formula, symmetry, system, theory, volume [Å³ per atom], lab value
tin copper telluride Sn2Cu5Te7, C2, -, PBEsol, 27.3, -
SnGeSb4Te8, Cm, -2.4% biaxial strain in the (001) plane, PET-OMat-S+D3(BJ) (machine-learned potential), 31.1, -
B2 TiPt, Pm-3m, -, revPBE, 16.4, volume = 16.26 Å³/atom (diffraction)
hafnium zirconium titanium silicide HfZrTi2Si4, Pmmm, under 6 GPa pressure, PBEsol, 15.0, -
IrAl6, I4/mmm, -, PBE, 15.9, -
SrS2, I4/mcm, -, SevenNet-0 (machine-learned potential), 24.4, -
ordered PtIn1.5Al0.5, Cmmm, -, AM05, 20.6, -
Ge2Si, I-4m2, biaxially strained by -1% in the (110) plane, LDA, 21.3, -
lanthanum yttrium aluminum oxide LaYAl2O6, R32, biaxially strained by -2% in the (10-10) plane, MACE-MPA-0 (machine-learned potential), 10.5, -
NbTiN2, P3m1, -, PBEsol, 12.3, -
calcium zirconium palladium phosphide CaZrPd4P4, C2/m, biaxially strained by +1% in the (100) plane, PET-OMat-S (machine-learned potential), 16.4, -
orthorhombic ZnSiN2, Pna21, +1% biaxial strain in the (010) plane, PBE, 10.7, -
fluorite-type barium chloride, -, -, LDA, 30.7, volume = 32.95 Å³/atom (diffraction)
Sr2HfGeO6, Fm-3m, under 5 GPa pressure, PBE, 12.3, -
Zn2GaIn3O8, R-3m, -, PBEsol, 12.1, -
CoAl2, P-3m1, at 8 GPa, PBEsol, 12.6, -